Computed values

PET-OMat-S (machine-learned potential) run on LiGa2Ge (P4/mmm, no. 123) finished: mean atomic volume = 17 Å³/atom
MACE-MPA-0 (machine-learned potential) run on NbOsAs (F-43m) finished: mean atomic volume = 18 Å³/atom
r²SCAN+D3(BJ) run on diamond cubic elemental tin, (001) plane strained biaxially by +4.5% finished: mean atomic volume = 36 Å³/atom [observed: unstrained Sn (Fd-3m): volume = 34.19 Å³/atom (diffraction)]
PBEsol run on CdHg4SeTe4 (R3m, no. 160), (11-20) plane strained biaxially by +4.5% finished: mean atomic volume = 35 Å³/atom
PBEsol run on NbZn6Sn (P4/mmm, no. 123) finished: mean atomic volume = 16 Å³/atom
SevenNet-l3i5 (machine-learned potential) run on Mg2ZnN2 (C2/m, no. 12) finished: mean atomic volume = 14 Å³/atom
PBEsol run on Zr3HfN2 (Amm2, no. 38) finished: mean atomic volume = 16 Å³/atom
WC run on KSrNb2O6 (P4/mmm, no. 123) finished: mean atomic volume = 13 Å³/atom